Simulation summary

TiSiO4 (R-3m) by SevenNet-0+D3(BJ) (machine-learned potential) -> bulk elastic modulus 114 GPa
tetragonal BiGeSbTe4 (No. 119) by DFT (PBE) -> formation energy -0.03 eV per atom
tetragonal BiNbO6Sr2 (No. 123) by r²SCAN+rVV10 -> N(E) within ~0.2 eV of EF 0.124 states/eV per atom
Cu, ε_[110] = -0.8%, uniaxial by DFT (PBE) -> cell volume per atom 12.0 A^3/atom [measured: unstrained Cu (Fm-3m): volume = 11.50 Å³/atom (diffraction)]
monoclinic ClFeO (No. 13) by hybrid DFT (HSE06) -> largest atomic spin magnetic moment 4.111 Bohr magnetons
trigonal C2GeSi (No. 156), biaxially strained by -1% in the (0001) plane by DFT (PBEsol) -> lattice strain perpendicular to the (0001) planes 0.219 %
rhombohedral SeZn (No. 160), lattice fixed to that of ZnS by PBEsol+D3(BJ)+U -> calculated bandgap energy 2.44 eV [measured: unstrained SeZn (F-43m): band gap = 2.8 eV (bulk)]
rhombohedral Ag2NbO6Ta (No. 146), biaxially strained by +1% in the (0001) plane by DFT (PBE) -> strain energy 1.466 meV/atom, average in-plane stress (σxx + σyy)/2 (tensile > 0) 2.071 GPa
body-centered tetragonal OZn, ε_[100] = -1.5%, uniaxial by DFT (PBEsol) -> strain energy 0.577 meV/atom, applied uniaxial stress (σ > 0 for tension) -0.996 GPa
Ta4AlC3 (P63/mmc) by DFT (PBEsol) -> cell volume per atom 12.6 A^3/atom [measured: volume = 12.64 Å³/atom (293 K, diffraction)]
Sb2SeTe2, free-standing 2D crystal, uniaxially strained by +2% along a shortest lattice vector by DFT (PBEsol) -> CBM effective mass 0.10 m_0
chalcopyrite CuInS2 by revPBE -> calculated minimum direct energy gap 0.169 eV [measured: band gap = 1.55 eV (chalcopyrite)]